Computed values

| Compound | Space group | Case | Functional | Remark | Result | experiment |
|---|---|---|---|---|---|---|
| mercury telluride | F-43m | (110) facet, 7.1 Å thick film | GGA-PBE | - | electron affinity χ 4.27 eV | HgTe (F-43m): electron affinity = 5.5 eV |
| Nb1 V1 W2 | P2/m | Re on the W site (next to 4 V and 4 W), 25% Re doping | GGA-PBE | - | density of states within about 0.4 eV of the Fermi energy 0.642 states/eV per atom | - |
| potassium triselenide | Cc | neutral Se vacancy (7-fold site), 30-site supercell, μ_K at the K-rich limit | r²SCAN | - | ΔE<sub>f</sub> -0.74 eV | - |
| Au1 Hf2 | I4/mmm | (110) facet, 4.5 Å thick film | GGA-PBEsol | - | electron work function 4.02 eV | - |
| Al2 Cu1 N4 Si1 | P-6m2 | - | GGA-PBEsol | doubtful | formation energy from the elements -0.63 eV/atom | - |
| Ga6 N1 P5 | P31m | - | WC | doubtful: it includes the strain energy of another functional's geometry | mixing energy relative to GaP and GaN in the P3m1 structure 62.71 meV/atom | - |
| half-Heusler YAuPb | - | - | GGA-PBE | - | formation energy from the elements -0.74 eV/atom | - |
| ordered Sn<sub>0.375</sub>Si<sub>0.5</sub>Ge<sub>0.125</sub> | Cm | - | GGA-PBEsol | doubtful: it includes the strain energy of another functional's geometry | mixing energy relative to Sn<sub>3</sub>Ge<sub>5</sub> and Sn<sub>3</sub>Si<sub>5</sub> in the Cm structure 4.061 meV/atom | - |
| Al6 Ga3 In2 P12 Sc1 | P1 | - | GFN1-xTB (tight binding) | - | shear modulus (VRH average) 30.04 GPa; isotropic Young's modulus in the Voigt–Reuss–Hill (VRH) scheme 79.11 GPa; Γ-point frequency of the computational cell's topmost phonon branch 426.2 1/cm; mixing energy relative to InGaAl<sub>2</sub>P<sub>4</sub> and ScGaAl<sub>2</sub>P<sub>4</sub> in the Pm structure -69.99 meV/atom | - |
| tantala | Pmmn | - | PET-OMAD-S (machine-learned potential) | doubtful | volume 13.8 Å³ per atom | Ta2O5 (Pmmm): volume = 12.73 Å³/atom (diffraction) |
| Si6 Ta2 W1 | - | (001) film, thickness ≈ 13 Å, indexed as {0001} in the underlying hexagonal cell | RPBE | - | electron work function 3.95 eV | - |
| Se2 Sn1 Zn1 | R3m | sheet, number of layers: 1 | rev-vdW-DF2 | - | calculated band-gap energy 1.33 eV | - |